DFT results

According to GGA-PBEsol, the (001) surface of SnS2 (space group Fd-3m) (10.3 Å film) has an E$_{vac}$ − E$_{CBM}$ of 5.13 eV. In the lab, SnS2 (2H polytype, hexagonal layered, P-3m1) shows an electron affinity of 4.16 eV (single crystal, (001) face, 300 K, IPES and XPS secondary electron cut-off).

According to GGA-PBEsol, cubic Cs$_{3}$AlF$_{6}$ (1 1 0) (6.5 Å film) has an E$_{vac}$ − E$_{CBM}$ of 1.31 eV.

According to GGA-PBEsol, ordered Hf$_{0.5}$Zr$_{0.5}$O$_{2}$ (0 1 0) (space group P2$_{1}$/m) (5.4 Å film) has an E$_{vac}$ − E$_{CBM}$ of 2.79 eV.

At the PBEsol+D3(BJ) level, tetragonal GeO$_{2}$ (1 0 1) (4.8 Å film) shows an E$_{vac}$ − E$_{CBM}$ of 4.71 eV.

At the WC level, wurtzite GaSb (10-10) (11.2 Å film) shows an E$_{vac}$ − E$_{CBM}$ of 4.10 eV. In the lab, GaSb (zinc blende, F-43m) shows an electron affinity of 4.06 eV.

According to r²SCAN, NbSiC$_{2}$ (11-20) (space group R3m) (6.4 Å film) has an E$_{vac}$ − E$_{CBM}$ of 4.03 eV.

According to PBE+D3(BJ), a sheet of PtSSe (space group P21/m) (1 layer) has an E$_{vac}$ − E$_{CBM}$ of 4.42 eV.

According to GGA-PBEsol, the (001) surface of rock-salt AgCl (space group Fm-3m) (5.6 Å film) has an E$_{vac}$ − E$_{CBM}$ of 4.57 eV. Experimentally, AgCl (Fm-3m) has an electron affinity of 3 eV.